We ran WC on rock-salt TiC (space group Fm-3m) and found that its bulk modulus is 268 GPa. In the lab, it shows a bulk modulus of 242 GPa (NaCl structure, from elastic constants). We ran PBEsol on WGeSi (space group I4mm) and found that its bulk modulus is 216 GPa. We ran SevenNet-l3i5 (machine-learned potential) on Ir8GeSi7 (space group R3) and found that its bulk modulus is 241 GPa. When wurtzite BP is calculated with PET-MAD-S 1.6 (machine-learned potential), the bulk modulus is 168 GPa. Measurements on BP (F-43m) find a bulk modulus of 169 GPa. We ran PBE on wurtzite InP (space group P63mc) and found that its bulk modulus is 59 GPa. Experimentally, InP (F-43m) has a bulk modulus of 72.7 GPa. When CdHg4S5 (space group I-4m2) is calculated with Stillinger-Weber (force field), the bulk modulus is 67 GPa. We ran PBEsol on wurtzite AlAs (space group P63mc) and found that its bulk modulus is 72 GPa. Experimentally, AlAs (F-43m) has a bulk modulus of 74 GPa (X-ray diffraction in a diamond anvil cell). When B1 CdTe is calculated with PBEsol, the bulk modulus is 56 GPa. As measured, it has a bulk modulus of 68.7 GPa (6-coordinate, high-pressure phase).